Computed values

Task: estimate the r²SCAN result for triclinic W₁₂Sc₇FeO₄₈ (space group #1).
Answer: density ρ 4.50 g/cm^3, signed distance to the hull of all other phases (positive above) 7 meV per atom and cohesive energy 6.60 eV/atom

Task: estimate the r2SCAN+rVV10 result for tetragonal La₄CaN₄ (space group #87).
Answer: formation energy from the elements -1.38 eV/atom

Q: What does r²SCAN give for the tetragonal Hf₅N₄ (001) surface (space group #87) (remark: on (001), next to Hf)?
A: The DFT-r2SCAN reaction barrier for H₂ dissociation starting from the free molecule and clean surface is 0.127 eV, the r2SCAN H₂* dissociation barrier is 0.31 eV, the r²SCAN transition state energy for dissociative chemisorption of H₂ is 0.13 eV and the adsorption energy ΔE_ads of H₂ dissociated into neighboring fragments, calculated with r2SCAN is -1.31 eV.

Q: What does PBE0 give for AgZr7O16 (space group P1) (remark: the magnetic order is undecided)?
A: The site magnetic moment (max.) is 0.48 Bohr magnetons and the saturation magnetisation μ_0M_s is 0.04 T.

Task: estimate the RPBE result for the orthorhombic Sn₄Cu₄Pr₃ (011) surface (space group #71).
Answer: DFT (RPBE) adsorption energy for H* -0.05 eV, DFT (RPBE) adsorption energy for O* -0.55 eV and RPBE adsorption energy difference E_ads(H) − E_ads(O) 0.50 eV

Task: estimate the GGA-PBEsol result for tetragonal Al₅CuW₂ (space group #115).
Answer: formation energy from the elements -0.16 eV/atom

Q: What does RPBE give for the tetragonal Fe₅GeB₂ (100) surface (space group #140) (slab: large)?
A: The DFT (RPBE) adsorption energy for F* is -1.197 eV.

Task: estimate the r²SCAN result for 6H-Ta₂SrBa₃O₉.
Answer: bulk modulus 92 GPa

Task: estimate the GGA-PBEsol result for C in an interstitial position (Cᵢ) in monoclinic Pd₆B (space group #15).
Answer: interstitial carbon binding energy -0.93 eV, excess volume of the cell with one added C atom over the pristine cell 7.7 Å3 and ΔM_tot of the cell on adding one C atom 0.00 Bohr magnetons

Task: estimate the r²SCAN result for rhombohedral Cu₆Pd₁₂Mn (space group #148).
Answer: formation energy from the elements -0.13 eV/atom

Q: What does r2SCAN+rVV10 give for interstitial Zn in MgHgSeS (space group R3m) (remark: with one Hg atom pushed out of its site)?
A: The excess volume of the cell with one added Zn atom over the pristine cell is 10.8 Å3.

Q: What does r²SCAN give for the eta-Mn₃Mo₃C (311) surface?
A: The surface energy per unit area is 2.74 J m-2.

Task: estimate the r2SCAN+rVV10 result for CuCrP2S6 (space group P21/c) (remark: the magnetic order is undecided).
Answer: site magnetic moment (max.) 2.76 Bohr magnetons, saturation magnetisation μ_0M_s 0.00 T and ferromagnetic stabilization energy relative to the lowest competing magnetic order 0.0 meV per magnetic atom

Q: What does r²SCAN give for ScBO3 (space group C2/c)?
A: The mean atomic volume is 9.5 A^3/atom.
Experiment gives ScBO3 (R-3c) a volume of 9.93 Å³/atom (diffraction).

Q: What does r²SCAN give for Ba2GdNbO6 (space group I4/m)?
A: The density ρ is 6.71 g/cm^3, the signed distance to the hull of all other phases (positive above) is -56 meV per atom and the cohesive energy is 6.50 eV/atom.

Q: What does r2SCAN+rVV10 give for a neutral S vacancy (V_S) in beta-NaFeO2-type lithium indium disulfide (S-rich)?
A: The formation energy E_f is 2.45 eV.

Task: estimate the r²SCAN result for the monoclinic AlMn₆Ge (111) surface (space group #12).
Answer: surface energy per unit area 1.66 J m-2

Task: estimate the r2SCAN+rVV10 result for Hf2TcIn (space group Fm-3m).
Answer: G-modulus 48 GPa and tensile modulus 131 GPa

Q: What does r²SCAN give for monoclinic AlGa₂InO₆ (space group #11)?
A: The formation energy from the elements is -2.30 eV/atom.

Q: What does r²SCAN give for interstitial O in α-Ta5Si3 (space group I4/mcm)?
A: The interstitial oxygen binding energy is 2.25 eV, the excess volume of the cell with one added O atom over the pristine cell is 7.1 Å3 and the ΔM_tot of the cell on adding one O atom is 0.00 Bohr magnetons.

Task: estimate the r2SCANh result for monoclinic HfGa₂₄Si₅O₄₈ (space group #10).
Answer: computed energy gap 4.36 eV

Q: What does r²SCAN give for monoclinic Sn₂Mg₂AsP₃ (space group #5)?
A: The density ρ is 3.68 g/cm^3, the signed distance to the hull of all other phases (positive above) is 2 meV per atom and the cohesive energy is 3.28 eV/atom.

Task: estimate the a hydrogen-like model (on r2SCAN+rVV10's band mass) result for a Br dopant on a Se site (Br_Se) in rhombohedral Bi₄Te₃Se₃ (space group #160) (remark: a hydrogen-like estimate).
Answer: donor ionisation energy EC − ED calculated with HSE06 0.00 eV and min(ET − EV, EC − ET) for the deepest defect level in HSE06 0.00 eV

Task: estimate the band alignment in G0W0 (on r2SCAN's bands) result for the (010) surface of BiGaS3 (space group Ama2).
Answer: G0W0 ionization potential 7.16 eV and EA (G0W0, most stable surface) 4.50 eV

Task: estimate the r2SCAN+rVV10 result for trigonal ReIn₃₆Te₁₇Se₁₈ (space group #156).
Answer: density ρ 5.76 g/cm^3, signed distance to the hull of all other phases (positive above) 87 meV per atom, cohesive energy 3.15 eV/atom and Fermi-level density of states 0.00 per eV per atom

Q: What does r2SCAN+rVV10 give for löllingite-type ruthenium diarsenide?
A: The computed energy gap is 0.57 eV.
In the lab, it shows an optical gap of 0.8 eV (300 K, direct, approximate).

Q: What does RPBE give for the tetragonal Zr₃SrN₄ (100) surface (space group #139) (remark: on (100), C next to Zr, H to N, Sr and Zr)?
A: The dissociative adsorption barrier of gas-phase CH₄ (RPBE) is 1.074 eV and the ETS for CH₄ dissociation in RPBE is 1.07 eV.

Task: estimate the r²SCAN result for monoclinic GaZn₂Sr₃ (space group #15).
Answer: net magnetic moment μ 0.00 μB/atom

Task: estimate the G₀W₀@r2SCAN (with r2SCAN's spin-orbit coupling added) result for hexagonal mercury monoxide.
Answer: computed direct QP gap (G₀W₀+SOC) 2.66 eV and computed Eg,dir − Eg (G0W0+SOC) 0.14 eV

Q: What does r2SCAN+rVV10 give for rhombohedral Sn₂₄Ge₇VTe₃₂ (space group #160) (remark: the magnetic order is undecided)?
A: The net magnetic moment μ is 0.05 μB/atom.

Task: estimate the r²SCAN result for hexagonal Mn3Sn (space group P63/mmc).
Answer: site magnetic moment (max.) 3.90 Bohr magnetons, saturation magnetisation μ_0M_s 0.00 T, abs((N_↑ − N_↓)/(N_↑ + N_↓)) at EF 0.00 % and ferromagnetic stabilization energy relative to the lowest competing magnetic order -37 meV per magnetic atom
In the lab, it shows an ordered moment of 3 μB (hexagonal, AB-stacked breathing kagome, for Mn, neutron diffraction).

Q: What does r²SCAN give for PbGe2O6 (space group P-31m)?
A: The G-modulus is 98 GPa and the tensile modulus is 251 GPa.